First-principles data

| Compound | Space group | Case | Theory | Remark | Result | experiment |
|---|---|---|---|---|---|---|
| MgS | P6_3mc, No. 186 | - | GGA-PBE | - | harmonic average of the effective mass of holes over crystal directions 0.767 m_e | - |
| AgNiCu2 | Cm, No. 8 | - | GGA-PBEsol | - | theoretical bandgap 0.00 eV | - |
| Ir2FeSn | Fm-3m, No. 225 | - | r²SCAN | - | theoretical bandgap 0.00 eV | - |
| CaZrSi2 | Amm2 | +2% biaxial strain in the (001) plane | GGA-PBEsol | - | electronic density of states at the Fermi level N(EF) 0.500 states/eV per atom; average electron speed at the Fermi level 3.981 10⁵ m/s; energy relative to the unstrained structure 11.12 meV per atom; mean biaxial stress (tension positive) 4.370 GPa | - |
| LiFePO4 | R-3, No. 148 | +4.5% equibiaxial strain in (0001), other strain components zero | GGA-PBEsol | not the ground state | largest on-site spin moment 3.426 μ_B | unstrained LiFePO4 (olivine, orthorhombic, Pnma): ordered moment = 4.09 μB (for Fe, quoted from earlier work) |
| NiAs-type BiPt | P63/mmc | - | PET-OMat-S (machine-learned potential) | - | cell volume per atom 23.6 Å³/atom | volume = 22.13 Å³/atom (diffraction) |
| Mg2AsI | R3m, No. 160 | biaxially strained by +3% in the (0001) plane | PET-OMAD-S (machine-learned potential) | - | cell volume per atom 32.4 Å³/atom | - |
| NbMo3Se2Te6 | Cm, No. 8 | - | r2SCAN+rVV10 | doubtful: it includes the strain energy of another functional's geometry | ΔHf -0.44 eV atom⁻¹ | - |
| In5AlP5As | P3m1, No. 156 | ε_[1-100] = +2.4%, uniaxial | r²SCAN | - | theoretical bandgap 0.80 eV | - |
| LiNbO3 | R3m, No. 160 | - | GW (G0W0@PBE) | doubtful: differences from other cells or methods may come from unequal k-meshes, smearings or other settings | theoretical direct gap Eg,dir 5.361 eV | LiNbO3 (R3c): smallest direct gap = 4.0 eV (single crystal, 298 K, direct transition) |
| InScO3 | P3m1, No. 156 | - | HSE | - | theoretical direct gap Eg,dir 2.449 eV | - |
| PbO | P4_2/mmc, No. 131 | - | r²SCAN | - | shear modulus (VRH average) 14.74 GPa; Hill Young's modulus EH 41.18 GPa; single-crystal elastic constant C11 102.4 GPa; single-crystal elastic constant C12 16.48 GPa; single-crystal elastic constant C13 59.90 GPa; single-crystal elastic constant C33 184.7 GPa | - |
| L12 NbCo3 | Pm-3m | - | GGA-PBEsol | - | bulk modulus B0 262 GPa | - |
| V2TaMoP4 | P-6m2, No. 187 | - | MACE-MPA-0 (machine-learned potential) | - | cell volume per atom 14.2 Å³/atom | - |
| Chevrel-phase LiMo6Se8 | - | ε_[1-100] = +2%, uniaxial | GGA-PBEsol | - | density of states N(E) averaged over approximately EF ± 0.4 eV 0.545 states/eV per atom; energy relative to the unstrained structure 0.756 meV per atom; uniaxial normal stress (compression negative) 0.658 GPa | - |
| AlYO3 | P3m1, No. 156 | - | GGA-PBEsol | - | unit cell dimension a 3.316 Å; unit-cell edge length c 6.204 Å; calculated density 4.606 g/cc; average nearest-neighbor distance ⟨dNN⟩ 1.964 Å; min. Al–1NN distance 1.779 Å; first-shell Al bond distance (max.) 1.925 Å | AlYO3 (perovskite, Pnma): density = 5.37 g/cm³ (single crystal) |
| IrO2 | P42/mnm | - | LAK | - | cell volume per atom 11.1 Å³/atom | volume = 10.68 Å³/atom (diffraction) |
| antiperovskite Fe3GaC | - | - | GGA-PBEsol | - | calculated density 8.046 g/cc; average nearest-neighbor distance ⟨dNN⟩ 2.014 Å; unit cell dimension a 3.719 Å; mean bond length between the Ga site and its 12 nearest neighbours 2.630 Å | - |
| Si3Sb4 | P6_3/m, No. 176 | - | PET-OMat-S (machine-learned potential) | - | shear modulus (VRH average) 9.32 GPa; Hill Young's modulus EH 25.65 GPa; single-crystal elastic constant C11 45.09 GPa; single-crystal elastic constant C12 26.07 GPa; single-crystal elastic constant C13 29.66 GPa; single-crystal elastic constant C33 51.19 GPa | - |
| face-centered cubic Pd | - | - | EAM (force field) | - | shear modulus (VRH average) 37.98 GPa; Hill Young's modulus EH 107.0 GPa; total energy relative to the hexagonal close-packed (A3) phase -3.02 meV per atom; Voigt-Reuss-Hill Poisson ratio ν_VRH 0.409; vL (polycrystal) 4.534 km/s; transverse sound velocity vt of the polycrystalline aggregate 1.778 km/s | shear modulus = 43.44 GPa (fcc (A1)), Young's modulus = 123 GPa (fcc), Poisson's ratio = 0.39 (fcc, 298 K, annealed), longitudinal speed of sound = 4.68 km/s, transverse speed of sound = 1.958 km/s (298 K, quasi-isotropic) |
| In4As3Sb | Cm, No. 8 | +2% equibiaxial strain in (001), other strain components zero | PET-OMat-S (machine-learned potential) | - | energy relative to the unstrained structure 7.552 meV per atom; mean biaxial stress (tension positive) 1.844 GPa | - |
| wurtzite GaN | P63mc | +1% biaxial strain in the (0001) plane | Stillinger-Weber (force field) | - | energy relative to the unstrained structure 2.918 meV per atom; mean biaxial stress (tension positive) 4.037 GPa | - |
| MoSb | P63/mmc | - | GGA-PBE | - | cell volume per atom 21.6 Å³/atom | - |
| BaSrZr2O6 | Amm2 | +0.5% uniaxial strain along [001] | GGA-PBEsol | - | unit cell dimension a 8.302 Å; unit-cell parameter b 5.867 Å; unit-cell edge length c 5.924 Å; calculated density 5.795 g/cc; average nearest-neighbor distance ⟨dNN⟩ 2.206 Å; min. Sr–1NN distance 2.674 Å | - |